Computed values

Formula; Space group; System; Method; Remark; Calculated VBM–CBM gap [eV]; expt.
2H-CrS2; P63/mmc; -; r²SCAN; -; 0.79; -
SrAgLaIn; P4mm; -; HSE06; -; 0.00; -
monoclinic O6 Pb1 Sn2; Cm; -; HSE06; -; 2.23; -
rhombohedral ordered GaP0.2As0.2Sb0.6; R3m; (10-10) plane strained biaxially by -1.6%; GGA-PBEsol; -; 0.00; -
GeBi4Te7; P-3m1; -0.8% uniaxial strain along [11-20]; evGW0@PBEsol; -; 0.80; unstrained GeBi4Te7 (P-3m1): band gap 0.22 eV (0 K)
orthorhombic Ir1 Rh2 Zn1; Cmmm; -; GGA-PBEsol; -; 0.00; -
LiCd2GaS4; I-42m; -; SCAN; -; 2.41; -
Sc4Co; I4/m; +0.5% biaxial strain in the (100) plane; HSE06; -; 0.00; -
NaLuO2; P63/mmc; +2% uniaxial strain along [1-100], other dimensions held; B1WC; -; 4.85; -
orthorhombic Al2 Sc1 Sr1; Amm2; -; GGA-PBEsol; -; 0.00; -
cubic Ge4 Hf4 Pd1 Pt3; P-43m; -; GGA-PBEsol; -; 0.90; -
monoclinic In1 N6 Y5; P2/m; +2.4% (010) biaxial strain, out-of-plane dimension fixed; DD-RSH-CAM; -; 1.75; -
rhombohedral As6 In7 P1; R3m; +2% [11-20] uniaxial strain; r²SCAN; doubtful: the gap is so narrow that the bands may be crossed or inverted; 0.09; -
monoclinic Li2 S2 Se2 Si1 Zn1; C2; -; HSE06; -; 4.06; -
tetragonal As1 In1; P4/nmm; -; LDA (VWN); -; 0.00; As1 In1 (cubic, F-43m): band gap 0.36 eV (300 K)
monoclinic Ag2 Ge1 Hg1 Se3 Te1; Cm; -; HISS; -; 0.79; -
tetragonal Al3 As2 Cu1 Te2; P-4m2; -; HISS; -; 1.86; -
Y2In3Ga3P8; P3m1; -; HSE06; -; 1.28; -
trigonal Ge1 Hf3 Sn2; P3m1; in the Pb3GeSn2 lattice; HSE06; -; 0.00; -
η-AuSn4; Ccce; -0.8% [001] uniaxial strain; HSE12+SOC; -; 0.00; -
trigonal ordered Rb0.5K0.5CdSb; P-3m1; -; HSE06; -; 0.74; -
zinc blende BeSe; -; -; evGW0@r²SCAN; -; 3.86; band gap 4.0 eV
tetragonal Sc7 Sn4 Zr1; I-42m; -; HSE06; -; 0.00; -
Ga2TeSe; R3m; +1.5% biaxial strain in the (0001) plane; HSE03; -; 0.88; GaTe0.5Se0.5 (alloy, monoclinic, C2/m): band gap 1.8 eV (nanostructure, photoluminescence)
rhombohedral Cl3 Ge1 H4 N1; R3; -; GW (G₀W₀@HSE06); -; 5.00; -
trigonal Cd5 Mg1 S6; P3m1; -; DD-r²SCANH; -; 3.02; -
NaCuC2; P4/mmm; -; GGA-PBEsol; -; 0.89; -
rhombohedral ordered Cd0.5Zn0.5S0.75Te0.25; R3m; -; r²SCAN+D4; doubtful: the gap is so narrow that the bands may be crossed or inverted; 0.08; -
monoclinic Ag2 Au1 F6 Na3; C2/m; -; AK13; -; 3.07; -
monoclinic F1 H2 K2 Na1; Cm; +2.4% (001) biaxial strain, out-of-plane dimension fixed; GW (G₀W₀@r²SCAN); -; 6.00; -
monoclinic ordered SrBr0.5Cl0.5I; Cm; -; BEEF-vdW; -; 4.18; -
trigonal Nb1 Ni2 Ti1 Zn2; P-3m1; at a pressure of 5 GPa; HSE06; -; 0.00; -